Computed values

Q: What does DFT (PBEsol) give for monoclinic silicon carbide (Cm)?
A: The average volume per atom is 10.4 Å³/atom.
Experiment gives SiC (24-layer polytype, R3m) a volume of 10.37 Å³/atom (diffraction).

Task: estimate the DFT (PBEsol) result for monoclinic Co4B3 (C2/c) (at a pressure of 10 GPa).
Answer: average volume per atom 7.8 Å³/atom